First-principles data

HSE06 predicts that a (11-20) thin film of RbCrVCl6 (roughly 9 Å in thickness, outermost Cl sites occupied by F) (remark: doubtful: the cells may differ in a second way, such as a distortion that only some of them made, so their differences needn't come from the stated change) has an ionisation energy of 4.88 eV.
HSE06 predicts that In3GaAs3Sb (P1) has a theoretical occupied-unoccupied gap of 0.024 eV.
PBEsol predicts that the neutral As vacancy (VAs) (site 4 of 6) in In8PAs6Sb (Cm, monoclinic) (supercell size: 32 atoms, reference: pure elements) (remark: doubtful) has a ΔE_f of 2.04 eV.
evGW@r2SCAN predicts that the neutral O vacancy (VO) (site 3 of 4) in Ag3AsO4 (P-1, triclinic) (supercell of 32 atoms) has a theoretical widest gap in the density of states around E_F of 2.354 eV and a theoretical occupied-unoccupied gap of 2.354 eV. In the lab, undoped Ag3AsO4 (P-43n) shows a band gap of 1.55 eV (powder, diffuse reflectance).
SevenNet-l3i5 (machine-learned potential) gives Al3NiTe4Br4 (P1, triclinic) (remark: doubtful: it includes the strain energy of another functional's geometry) an enthalpy of mixing ΔH_mix from the C2/m end members NiTeBr and AlTeBr of 65.69 meV atom⁻¹.
LDA gives the neutral N self-interstitial (N_i) in InAl7N8 (Cm, monoclinic) (supercell of 32 atoms) a total magnetic moment per cell of 1 μ_B and a largest atomic spin magnetic moment of 0.676 μ_B.
PBEsol predicts that Ti3PdNi2 (P4/mmm, tetragonal) has a heat of formation of -0.42 eV/atom.
r2SCAN+SOC predicts that the HfMoGe(100) surface (Pnma, orthorhombic) (13.9 Å thick) has a near-Fermi-level density of states (DOS, window half-width ≈ 0.2 eV) of 0.502 states/eV per atom.